Q: What does PBE+D3(BJ) give for the rock-salt BaS (110) surface (space group Fm-3m, No. 225) (20.2 Å thick)?
A: The theoretical minimum direct energy gap is 1.734 eV.
In the lab, bulk BaS (NaCl type, Fm-3m) shows a smallest direct gap of 3.94 eV (single crystal, 2 K, direct gap at X point).

Q: What does HSE03 give for PdTiSi (space group F-43m, No. 216)?
A: The theoretical minimum direct energy gap is 1.932 eV.

Q: What does HSE06@PBE give for Mg3Cd3S3Te2Se (space group P31m)?
A: The theoretical minimum direct energy gap is 1.799 eV.

Task: estimate the DFT-r2SCAN result for a freestanding sheet of BiSb3Se3Te3 (space group Cm, No. 8) (1L nanosheet).
Answer: theoretical minimum direct energy gap 1.171 eV

Q: What does HSE06@PBE give for a freestanding sheet of α-GeSe (space group Pnma, No. 62) (2-layer slab)?
A: The theoretical minimum direct energy gap is 1.498 eV.
Experiment gives GeSe (Pnma) a smallest direct gap of 1.52 eV (nanostructure, 4 layers, diffuse reflectance).

Q: What does HSE03 give for the TiS2 (110) surface (space group I-42d, No. 122) (9.5 Å thick)?
A: The theoretical minimum direct energy gap is 1.923 eV.

Task: estimate the DFT (LDA) result for the cristobalite SiO2 (110) surface (space group P41212, No. 92) (10.5 Å thick).
Answer: theoretical minimum direct energy gap 2.721 eV
As measured, bulk SiO2 (P42/mnm) has an optical gap of 8.75 eV (single crystal, 290 K, optical absorption threshold).

Q: What does PBE0@PBE give for the AlIn2P2As (11-20) surface (space group P3m1, No. 156) (8.3 Å thick)?
A: The theoretical minimum direct energy gap is 2.691 eV.